Computed values

We ran HSE06 on tin replacing germanium in InGeO<sub>3</sub> (P-31m) (substituted fraction x = 1/6) and found that its theoretical widest gap near the Fermi level is 2.572 eV and its theoretical gap between filled and empty levels is 2.572 eV. When tungsten replacing tin (6-fold site) in tritin tetraoxide (P2<sub>1</sub>/c) (substituted fraction x = 1/12) is calculated with HSE06 (remark: doubtful: the moment doesn't fit the electron count, so bands are partly filled on this k-mesh), the theoretical widest gap near the Fermi level is 1.016 eV, the theoretical gap between filled and empty levels is 0.000 eV, the net spin moment of the cell is 1.5 μB and the largest spin moment on one atom is 0.697 μB. Experiment gives Sn3O4 (P21/c) a band gap of 2.46 eV (powder, nanostructure, UV-vis diffuse reflectance). When cubic cadmium peroxide is calculated with PBEsol, the theoretical widest gap near the Fermi level is 1.230 eV and the theoretical gap between filled and empty levels is 1.230 eV. When a neutral calcium vacancy in NiSc<sub>4</sub>CaO<sub>8</sub> (R3m) (periodic cell with 56 atoms) is calculated with HSE06, the theoretical widest gap near the Fermi level is 1.825 eV, the net spin moment of the cell is 6 μB and the largest spin moment on one atom is 1.727 μB. We ran HISS on tin replacing mercury in ZnHgCdS<sub>3</sub> (P2<sub>1</sub>) (substituted fraction x = 1/6) and found that its theoretical widest gap near the Fermi level is 1.380 eV and its theoretical gap between filled and empty levels is 1.380 eV. We ran r2SCAN on Zn<sub>7</sub>MgS<sub>4</sub>Se<sub>4</sub> (P1) and found that its theoretical widest gap near the Fermi level is 2.251 eV and its theoretical gap between filled and empty levels is 2.251 eV. When gallium replacing aluminum in AlZn<sub>2</sub>NO<sub>2</sub> (Cmc2<sub>1</sub>) (substituted fraction x = 1/6) is calculated with HSE06, the theoretical widest gap near the Fermi level is 3.200 eV and the theoretical gap between filled and empty levels is 3.200 eV. When Ag substituting for Ca in Ca2SnO4 (Pbam) (1 in 8) is calculated with r2SCAN, the theoretical widest gap near the Fermi level is 1.766 eV and the theoretical gap between filled and empty levels is 0.845 eV. Experiment gives undoped Ca2SnO4 (Pbam) a band gap of 5.05 eV. We ran HSE12 on La<sub>4</sub>N<sub>2</sub>Se<sub>3</sub> (C2/c) and found that its theoretical widest gap near the Fermi level is 2.670 eV and its theoretical gap between filled and empty levels is 2.670 eV. We ran PBEsol on cadmium pyroborate (P-1) and found that its theoretical widest gap near the Fermi level is 2.572 eV and its theoretical gap between filled and empty levels is 2.572 eV. When a neutral niobium vacancy in BFN (Fm-3m) (periodic cell with 40 atoms) is calculated with PBEsol (remark: not the ground state; doubtful: the moment doesn't fit the electron count, so bands are partly filled on this k-mesh), the theoretical widest gap near the Fermi level is 0.352 eV and the theoretical gap between filled and empty levels is 0.000 eV. We ran HSE06 on tantalum replacing niobium in ilmenite LN (substituted fraction x = 1/8) and found that its theoretical widest gap near the Fermi level is 5.629 eV and its theoretical gap between filled and empty levels is 5.629 eV. In experiments on undoped LiNbO3 (R3c), the band gap is 4.0 eV (approximate). When a neutral Sn vacancy (next to 1 S and 5 Se) in a sheet of Sn3S2Se4 (27-atom cell) is calculated with HSE06, the theoretical widest gap near the Fermi level is 1.335 eV and the theoretical gap between filled and empty levels is 1.335 eV. We ran HISS on B3 beryllium sulphide and found that its theoretical widest gap near the Fermi level is 4.556 eV and its theoretical gap between filled and empty levels is 4.556 eV. As measured, it has a band gap of 5.5 eV. We ran r²SCANh on a neutral O vacancy in FrBe2BO3F2 (R32) (36-atom cell) and found that its theoretical widest gap near the Fermi level is 4.683 eV and its theoretical gap between filled and empty levels is 4.683 eV. We ran HLE16 on phosphorus replacing selenium (site 3 of 3) in Zn<sub>2</sub>CdSe<sub>3</sub> (Cc) (substituted fraction x = 1/18) and found that its theoretical widest gap near the Fermi level is 2.215 eV and its theoretical gap between filled and empty levels is 0.000 eV. We ran DD-RSH-CAM on Ir substituting for W in WO3 (P4/nmm) (1 in 8) (remark: doubtful: the moment doesn't fit the electron count, so bands are partly filled on this k-mesh) and found that its theoretical widest gap near the Fermi level is 0.632 eV, its theoretical gap between filled and empty levels is 0.000 eV, its net spin moment of the cell is 1.5 μB and its largest spin moment on one atom is 0.849 μB. When undoped WO3 (P21/c) is measured, the band gap is 2.7 eV. We ran HSE06 on arsenic replacing tellurium in HgMgTe<sub>2</sub> (I-42d) (substituted fraction x = 1/20) and found that its theoretical widest gap near the Fermi level is 1.510 eV and its theoretical gap between filled and empty levels is 0.000 eV. We ran HSE06 on platinum replacing aluminum (next to 1 C and 3 N) in Al<sub>6</sub>C<sub>3</sub>N<sub>2</sub> (R-3m) (substituted fraction x = 1/24) and found that its theoretical widest gap near the Fermi level is 0.254 eV and its theoretical gap between filled and empty levels is 0.000 eV. When selenium replacing lead in B1 lead sulphide (substituted fraction x = 1/16) is calculated with GW (G0W0@r²SCAN) (remark: doubtful), the theoretical widest gap near the Fermi level is 0.283 eV and the theoretical gap between filled and empty levels is 0.283 eV. In experiments on undoped PbS (cubic, Fm-3m), the band gap is 0.41 eV (298 K). We ran LC-ωPBE on a neutral Si vacancy (next to 2 Ni, 2 Pt and 6 Ti) in Ti3Pt2NiSi3 (Imm2) (36-atom cell) and found that its theoretical widest gap near the Fermi level is 0.655 eV and its theoretical gap between filled and empty levels is 0.000 eV. When a neutral native Na interstitial in Cs2NaAsBr6 (No. 225) (calculated in a cell of 30 atoms) is calculated with PBEsol+D3(BJ), the theoretical widest gap near the Fermi level is 2.273 eV and the theoretical gap between filled and empty levels is 0.000 eV. We ran r²SCAN+D4 on a neutral Cu-on-Al antisite in Cu2GaAlTe4 (I-42m) (32-atom cell) and found that its theoretical widest gap near the Fermi level is 0.447 eV and its theoretical gap between filled and empty levels is 0.000 eV. Experimentally, Cu2GaAlTe4 (alloy, I-42d) has a band gap of 1.45 eV (nanostructure). We ran HSE06 on hafnium replacing scandium in CdSc<sub>2</sub>Se<sub>4</sub> (I4<sub>1</sub>/amd) (substituted fraction x = 1/8) and found that its theoretical widest gap near the Fermi level is 1.213 eV. We ran r²SCAN+rVV10 on manganese replacing iron in eldfellite (FeNaS<sub>2</sub>O<sub>8</sub>) (substituted fraction x = 1/4) (remark: not the ground state) and found that its theoretical widest gap near the Fermi level is 0.873 eV and its theoretical gap between filled and empty levels is 0.873 eV. We ran HSE06 on In<sub>8</sub>P<sub>4</sub>As<sub>3</sub>Sb (Cm) and found that its theoretical widest gap near the Fermi level is 0.316 eV and its theoretical gap between filled and empty levels is 0.316 eV. We ran BEEF-vdW on gallium replacing niobium in lithium niobite (LiNbO<sub>2</sub>) (substituted fraction x = 1/8) and found that its theoretical widest gap near the Fermi level is 0.560 eV and its theoretical gap between filled and empty levels is 0.067 eV. When zirconium replacing iron (site 2 of 2) in iron disilicide (Cmce) (substituted fraction x = 1/16) is calculated with HSE06, the theoretical widest gap near the Fermi level is 1.051 eV and the theoretical gap between filled and empty levels is 1.051 eV. As measured, undoped FeSi2 (β, Cmce) has a band gap of 0.85 eV (direct). We ran DD-PBE0 on VBiSrO<sub>5</sub> (P-1) and found that its theoretical widest gap near the Fermi level is 4.920 eV and its theoretical gap between filled and empty levels is 4.920 eV. We ran PBEsol on In substituting for Ga (site 1 of 2) in Ga3Al4N7 (R-3m) (16.7% In) and found that its theoretical widest gap near the Fermi level is 2.352 eV and its theoretical gap between filled and empty levels is 2.352 eV. We ran HSE06 on Sr substituting for Ba in BaMgLa2O5 (Immm) (1 in 5) and found that its theoretical widest gap near the Fermi level is 4.467 eV and its theoretical gap between filled and empty levels is 4.467 eV. We ran PBE0 on a neutral lead vacancy in AuPb<sub>2</sub>I<sub>7</sub> (P-1) (periodic cell with 30 atoms) (remark: doubtful) and found that its theoretical widest gap near the Fermi level is 2.154 eV.